Calculated properties

1. rhodium(IV) oxide (RhO2) [R-3m, No. 166]: HSE06+D3(BJ) calculated bandgap energy 0.00 eV
2. Hf2ZrTiO8 [I-42m]: HISS calculated bandgap energy 6.02 eV
3. ZnAt2 [P-3m1, No. 164]: optB88-vdW calculated bandgap energy 1.21 eV
4. Bi2MgSrCs2 [P-4m2, No. 115]: HSE calculated bandgap energy 1.06 eV
5. zinc molybdenum oxide (ZnMoO4) [I4_1/a, No. 88], at a pressure of 8 GPa: HSE calculated bandgap energy 3.06 eV [experiment: ZnMoO4 (wolframite, P2/c) at ambient pressure: band gap = 3.22 eV]
6. Zn3CdSe4 [Pmm2, No. 25]: HSE calculated bandgap energy 2.10 eV [experiment: Zn3CdSe4 (alloy, F-43m): band gap = 2.46 eV (film, 15 K, photoluminescence)]
7. PbLi2GeTe3Se [Cm, No. 8]: DD-r²SCANH calculated bandgap energy 1.73 eV
8. AlB3N4 [P-43m, No. 215], at a pressure of 16 GPa: r²SCAN calculated bandgap energy 4.18 eV